Calculated properties

formula	space group	case	method	remark	result	lab value
CrB-type PrNi	-	-	DFT-LDA	-	volume 20.6 Å³/atom	volume = 22.06 Å³/atom (diffraction)
Ba2ZnWO6	Fm-3m	-	SCAN	-	volume 13.3 Å³/atom	volume = 13.37 Å³/atom (diffraction)
Cd2SiO4	Fddd	-	HSE06+D3	-	bulk modulus B 133 GPa	bulk modulus = 119.2 GPa (single crystal, 298 K, single-crystal X-ray diffraction in a diamond-anvil cell to 9.51 GPa)
C15 HfZn₂	-	-	r2SCAN+rVV10, corrected for spin-orbit coupling	-	heat of formation -0.29 eV per atom	-
D022 VPt₃	-	-	HSEsol	-	volume 14.4 Å³/atom	volume = 14.36 Å³/atom (diffraction)
monoclinic Bi₄O₃(BO₃)₂	#14	-	BLYP	-	cell parameter a 11.448 Å; lattice parameter b 6.835 Å; lattice constant c 11.380 Å; lattice angle β 89.78 °	-
Ni2VGa	Fm-3m	-	r2SCAN+rVV10	-	E_coh 4.76 eV per atom	-
cubic CoSe2	Pa-3	-	optB88-vdW	-	magnetization M 0.00 Bohr magnetons per atom	-
huntite-type GdFe₃(BO₃)₄	-	on the r2SCAN+U structure	LAK	-	calculated VBM–CBM gap 2.28 eV	-
rock-salt TiN	Fm-3m	-	BEEF-vdW	-	effective isotropic shear modulus μ 184 GPa; orientation-averaged Young's modulus 452 GPa; ν (polycrystalline) 0.225; C11 576 GPa; C12 123 GPa; C13 123 GPa	shear modulus = 173 GPa (Brillouin scattering), Young's modulus = 440 GPa, Poisson's ratio = 0.19 (polycrystal, 298 K), C11 = 625 GPa (cubic), C12 = 165 GPa (cubic)
hexagonal Ni₂Mo₃O₈	#186	-	revPBE+D3	D3 may have made this false	calculated lowest direct bandgap 0.52 eV	-
Ba3Gd2P4S16	Pbcn	-	vdW-DF2	in its own antiferromagnetic order	magnetization M 0.00 Bohr magnetons per atom	-
monoclinic Li₂In₂GeS₆	#9	-	r2SCAN+D3	-	calculated lowest direct bandgap 2.45 eV	band gap = 3.45 eV (powder)
green phase BaDy₂CuO₅	-	-	revPBE+D3	in its own antiferromagnetic order; 4f moments left out	magnetization M 0.00 Bohr magnetons per atom	-
spinel CdIn₂O₄	-	-	GGA-PBE	-	volume 14.4 Å³/atom	volume = 13.75 Å³/atom (diffraction)
rock salt LaP	#225	-	GGA-PBE	-	cell parameter a 6.052 Å	a = 6.025 Å (X-ray diffraction)
orthorhombic Cd₄P₂I₃	#61	-	GGA-PBE	-	volume 30.3 Å³/atom	volume = 28.83 Å³/atom (diffraction)
dolomite CaMg(CO₃)₂	#148	-	r2SCAN+rVV10	-	calculated VBM–CBM gap 5.86 eV	-
Cs₂SnI₆ double perovskite	-	-	r2SCAN0	-	volume 45.6 Å³/atom	volume = 43.67 Å³/atom (293 K, diffraction)
titanite-type CaSi₂O₅	-	-	r2SCAN, Reuss's bound, as under hydrostatic pressure	-	bulk modulus B 175 GPa	bulk modulus = 178.2 GPa (titanite A2/a, isothermal, A2/a phase stable above about 0.2 GPa, K' fixed at 4, high-pressure X-ray diffraction)
clinopyroxene CaFeSi₂O₆	-	-	PBEsol+U	of the electrons alone, at long wavelengths, on the crystal relaxed again in that, with a U of 3.5 eV on Fe	real part of the refractive index 1.83; birefringence 0.0353	refractive index = 1.73 (hedenbergite (clinopyroxene), at 589 nm, anisotropic crystal), size of the birefringence = 0.027 (hedenbergite, at 589 nm)
eskolaite (Cr₂O₃)	-	on the r2SCAN+U structure	r2SCAN+U with independent particles and HSE06's gap, at long wavelengths	-	real part of the refractive index 2.26; birefringence 0.0295	refractive index = 2.551 (at 589 nm, 298 K)
B1 NaI	-	on the r2SCAN+D4 structure	r2SCAN meta-GGA	-	optical dielectric constant 3.18	electronic permittivity = 2.91 (NaCl type)
GdIn3	Pm-3m	-	LAK	-	heat of formation -0.46 eV per atom	-